| Compound | Space group | Case | Theory | Remark | Result | experiment |
|---|---|---|---|---|---|---|
| Mg3GaP | Pm-3m, no. 221 | - | PET-MAD-S 1.6 (machine-learned potential) | - | formation energy per atom -0.06 eV atom⁻¹ | - |
| IrMoO5 | Amm2, no. 38 | +1.6% biaxial strain in the (001) plane | DFT (PBEsol) | doubtful | E(ε) − E(0) 10.78 meV per atom | - |
| InGaNSb | Pmm2, no. 25 | - | DFT (r2SCAN) | doubtful: it includes the strain energy of another functional's geometry | formation energy per atom 0.03 eV atom⁻¹ | - |
| CdZnNbVO7 | P1 | -1% biaxial strain in the (001) plane | CHGNet 0.3.0 (machine-learned potential) | - | E(ε) − E(0) 1.011 meV per atom; average of the two in-plane principal stresses (tension taken as positive) -1.081 GPa | - |
| chromic chloride | - | ultrathin sheet, on the lattice of CrBr3 | DFT (r2SCAN) | without LO-TO splitting | highest-frequency Γ mode without LO–TO splitting 357 cm⁻¹ | - |
| Al4TeSe2S | P3m1, no. 156 | - | SevenNet-l3i5+D3(BJ) (machine-learned potential) | - | K0 31 GPa | - |
| AlGaP2 | R3m | - | PET-OMAD-S (machine-learned potential) | - | energy per atom referenced to the P-4m2 atomic arrangement -1.232 meV per atom | - |
| Sr2SnTiO6 | Amm2, no. 38 | - | DFT (PBE) | doubtful | c 5.754 Å; average nearest-neighbor distance at the 6-coordinate Sn site 2.042 Å | - |
| CuBaH3 | Pm-3m, no. 221 | - | DFT (PBEsol) | - | formation energy per atom -0.35 eV atom⁻¹ | - |
| BiSb3Se2Te4 | Cm, no. 8 | - | vdW-DF-cx | - | formation energy per atom -0.20 eV atom⁻¹ | - |
| TaRuRhCo | Pmmm | at 5 GPa | DFT (LDA) | - | N(E) within ~0.2 eV of EF 0.939 states/eV per atom; avg. Fermi velocity vF 3.773 10⁵ m/s | - |
| manganese monotelluride | Fm-3m, no. 225 | - | DFT (PBE) | not the ground state; without LO-TO splitting | highest-frequency Γ mode without LO–TO splitting 144 cm⁻¹ | MnTe (F-43m): highest zone-centre phonon 190 cm⁻¹ (film, 17 K, Raman scattering) |